Computed values

At the DFT-PBE level, Hf3SnO8 (space group I-42m) shows a density of 9.482 g/cm³, a mean distance to the nearest neighbour of 2.043 Å, a lattice constant a of 5.092 Å, a lattice constant c of 10.56 Å and a mean distance from the Sn site to its 4 nearest neighbours of 2.000 Å.

At the DFT-PBEsol level, MoSe₃ (space group Pm-3m) shows a density of 4.744 g/cm³, a mean distance to the nearest neighbour of 2.442 Å, a lattice constant a of 4.884 Å and a mean distance from the Se site to its 2 nearest neighbours of 2.442 Å.

According to DFT-r2SCAN, ScAgTi2O6 (space group I-42m) has a density of 5.288 g/cm³, a mean distance to the nearest neighbour of 2.034 Å, a lattice constant a of 5.269 Å, a lattice constant c of 7.796 Å and a mean distance from the Ag site to its 8 nearest neighbours of 2.595 Å.

As measured, CdSb (Pbca) has a density of 6.92 g/cm³ (300 K) and a = 6.471, b = 8.253, c = 8.526 Å (quoted from Almin, on the paper's own axes). At the DFT-PBE level, CdSb (space group Pbca) shows a density of 6.421 g/cm³, a mean distance to the nearest neighbour of 2.855 Å, a lattice constant a of 6.598 Å, a lattice constant b of 8.417 Å, a lattice constant c of 8.724 Å and a mean distance from the Sb site to its 5 nearest neighbours of 2.944 Å.

At the DFT-PBEsol level, HfIn₃N₄ (space group Pm-3m) shows a density of 9.541 g/cm³, a mean distance to the nearest neighbour of 2.327 Å, a lattice constant a of 4.653 Å and a mean distance from the In site to its 6 nearest neighbours of 2.327 Å.

Experimentally, Se (trigonal gray, P3121) has a density of 4.8088 g/cm³ (X-ray density). At the PBE+D3(BJ) level, Se (space group Pm-3m) shows a density of 6.020 g/cm³, a mean distance to the nearest neighbour of 2.793 Å, a lattice constant a of 2.793 Å and a shortest distance from Se to another atom of 2.793 Å.

As measured, HInO2 (Pmn21) has a density of 6.25 g/cm³ (X-ray density) and a = 3.27, b = 4.56, c = 5.26 Å (diffraction, on the paper's own axes). At the DFT-PBE level, HInO2 (space group Pmn21) shows a density of 5.889 g/cm³, a mean distance to the nearest neighbour of 1.447 Å, a lattice constant a of 3.336 Å, a lattice constant b of 4.651 Å, a lattice constant c of 5.373 Å and a mean distance from the In site to its 6 nearest neighbours of 2.219 Å.

At the DFT-PBE level, Ag₂AlMg (space group Fm-3m) shows a density of 6.401 g/cm³, a mean distance to the nearest neighbour of 2.823 Å, a lattice constant a of 6.519 Å and a mean distance from the Al site to its 8 nearest neighbours of 2.823 Å.

At the DFT-PBEsol level, BiO₆Sc₂Ti (space group R3) shows a density of 5.975 g/cm³, a mean distance to the nearest neighbour of 2.038 Å, a lattice constant a of 5.454 Å, a lattice constant c of 14.33 Å and a mean distance from the Sc site to its 6 nearest neighbours of 2.131 Å.

According to rev-vdW-DF2, ReTe₄W (space group P-6m2) has a density of 9.488 g/cm³, a mean distance to the nearest neighbour of 2.720 Å, a lattice constant a of 3.599 Å, a lattice constant c of 13.74 Å and a mean distance from the W site to its 6 nearest neighbours of 2.748 Å.

At the DFT-r2SCAN level, Li3La (space group Pm-3m) shows a density of 2.397 g/cm³, a mean distance to the nearest neighbour of 3.395 Å, a lattice constant a of 4.801 Å and a shortest distance from La to another atom of 3.395 Å.

Experimentally, Sn (β (white, body-centred tetragonal), I41/amd) has a density of 7.29 g/cm³. At the DFT-PBE level, simple cubic Sn shows a density of 6.743 g/cm³, a mean distance to the nearest neighbour of 3.081 Å, a lattice constant a of 3.081 Å and a mean distance from the Sn site to its 3 nearest neighbours of 3.081 Å.